1. tellurium in #123, Se on a lattice site (site 1 of 2), 12.5% Se doping: PBEsol length of lattice vector a 3.102 Å, c-axis length 3.115 Å, ⟨d⟩ from the doped site to its 6 NNs 3.057 Å, change in cell volume per atom -4.097 %
2. BaPb in #63: PBE length of lattice vector a 5.384 Å, b-axis lattice constant 12.87 Å, c-axis length 4.895 Å, volumetric mass density 6.745 g/cm3, nearest-neighbor distance averaged over all atoms 3.438 Å, shortest interatomic distance 3.171 Å [experiment: a = 5.29, b = 12.6, c = 4.78 Å (on the paper's own axes)]
3. MgZnO<sub>2</sub> in #12, In-on-Zn substitution (site 2 of 2), 1 of 9 replaced: PBEsol length of lattice vector a 10.04 Å, b-axis lattice constant 3.030 Å, c-axis length 8.599 Å, ⟨d⟩ from the doped site to its 6 NNs 2.197 Å, change in cell volume per atom 3.368 %
4. gadolinium oxyselenide in #164: PBEsol length of lattice vector a 3.854 Å, c-axis length 6.817 Å, volumetric mass density 8.057 g/cm3, nearest-neighbor distance averaged over all atoms 2.431 Å, shortest interatomic distance 2.295 Å [experiment: a = 3.873, c = 6.854 Å (diffraction)]
5. Ga<sub>4</sub>Te<sub>2</sub>SeS in #156: PBE+D3(BJ) length of lattice vector a 3.896 Å, c-axis length 16.14 Å, volumetric mass density 5.050 g/cm3, nearest-neighbor distance averaged over all atoms 2.497 Å, mean bond length at the Ga site for 4-fold coordination 2.525 Å
6. SiGe in #40: PBE length of lattice vector a 3.960 Å, b-axis lattice constant 11.20 Å, c-axis length 7.921 Å, volumetric mass density 3.808 g/cm3, nearest-neighbor distance averaged over all atoms 2.398 Å, mean bond length at the Ge site for 4-fold coordination 2.442 Å
7. MgCo3O4 in P2/m: PBEsol length of lattice vector a 3.028 Å, b-axis lattice constant 2.863 Å, c-axis length 8.284 Å
8. tungsten telluride, 2D form: PBE length of lattice vector a 3.499 Å, b-axis lattice constant 6.321 Å, nearest-neighbor distance averaged over all atoms 2.761 Å, thickness between the outermost atoms 4.189 Å, mean bond length at the Te site for 3-fold coordination 2.784 Å
9. ScInSi<sub>2</sub>O<sub>7</sub> in #5: PBEsol length of lattice vector a 6.567 Å, b-axis lattice constant 8.570 Å, c-axis length 4.711 Å, volumetric mass density 4.212 g/cm3, nearest-neighbor distance averaged over all atoms 1.718 Å, β (conventional cell) 102.7 degrees
10. Ti<sub>5</sub>Al<sub>2</sub>C<sub>3</sub> in #166, Pb-on-Al substitution, 16.7% Pb doping: r2SCAN length of lattice vector a 3.084 Å, c-axis length 48.65 Å, ⟨d⟩ from the doped site to its 12 NNs 3.014 Å, change in cell volume per atom 1.443 %
11. Ta<sub>4</sub>C<sub>3</sub> in #160: PBE length of lattice vector a 3.128 Å, c-axis length 30.74 Å
12. FeIrAl<sub>2</sub> in #225: PBEsol length of lattice vector a 5.846 Å
13. Fe<sub>2</sub>CoPd in #123, Al-on-Fe substitution, 1 of 16 replaced: PBEsol length of lattice vector a 2.699 Å, c-axis length 6.670 Å, ⟨d⟩ from the doped site to its 13 NNs 2.641 Å, change in cell volume per atom 0.307 %
14. silver copper sulfide in #63, Cd-on-Cu substitution, 1 of 8 replaced: PBE length of lattice vector a 3.987 Å, b-axis lattice constant 7.009 Å, c-axis length 8.644 Å, ⟨d⟩ from the doped site to its 3 NNs 2.499 Å, change in cell volume per atom 5.000 %
15. Ru<sub>3</sub>Rh in #63: PBE length of lattice vector a 5.442 Å, b-axis lattice constant 9.439 Å, c-axis length 4.302 Å, volumetric mass density 12.21 g/cm3, nearest-neighbor distance averaged over all atoms 2.661 Å, shortest interatomic distance 2.656 Å
16. Al<sub>6</sub>GaBP<sub>8</sub> in #119: PBEsol length of lattice vector a 7.574 Å, c-axis length 10.71 Å
17. SrSnF<sub>4</sub> in #166: PBEsol length of lattice vector a 4.091 Å, c-axis length 19.91 Å
18. α-titanium monoxide in #12: LDA length of lattice vector a 9.140 Å, b-axis lattice constant 4.090 Å, c-axis length 5.712 Å, volumetric mass density 5.204 g/cm3, nearest-neighbor distance averaged over all atoms 2.003 Å, β (conventional cell) 107.4 degrees [experiment: a = 5.862, b = 4.143, c = 9.342 Å (monoclinic vacancy-ordered Ti5O5, A12/m1 setting, X-ray powder diffraction, on the paper's own axes), density = 4.93 g/cm³ (α, monoclinic, theoretical density)]
19. SrCaF<sub>4</sub> in #123: PBEsol length of lattice vector a 3.946 Å, c-axis length 5.617 Å
20. ilmenite-type magnesium metastannate: PBEsol length of lattice vector a 5.279 Å, c-axis length 14.10 Å [experiment: a = 5.234 Å (rhombohedral)]
21. CdI2-type germanium diiodide in #164: rev-vdW-DF2 length of lattice vector a 4.236 Å, c-axis length 6.870 Å, volumetric mass density 5.078 g/cm3, nearest-neighbor distance averaged over all atoms 3.014 Å, average interlayer distance d 6.870 Å [experiment: a = 4.251, c = 6.828 Å (X-ray powder diffraction)]
22. zirconium trialuminide in #12, Zn-on-Al substitution (site 3 of 3), 1 of 24 replaced: r2SCAN length of lattice vector a 5.653 Å, b-axis lattice constant 5.655 Å, c-axis length 9.053 Å, ⟨d⟩ from the doped site to its 12 NNs 2.895 Å, change in cell volume per atom -0.067 %
23. sodium lanthanum titanate in #38: PBE length of lattice vector a 7.857 Å, b-axis lattice constant 5.512 Å, c-axis length 5.526 Å, volumetric mass density 4.907 g/cm3, nearest-neighbor distance averaged over all atoms 2.055 Å, mean bond length at the Na site for 12-fold coordination 2.833 Å
24. WMoGe<sub>2</sub>Si<sub>2</sub> in #99, Cr-on-W substitution, 1 of 4 replaced: PBEsol length of lattice vector a 3.238 Å, c-axis length 7.983 Å, ⟨d⟩ from the doped site to its 10 NNs 2.619 Å, change in cell volume per atom -1.190 %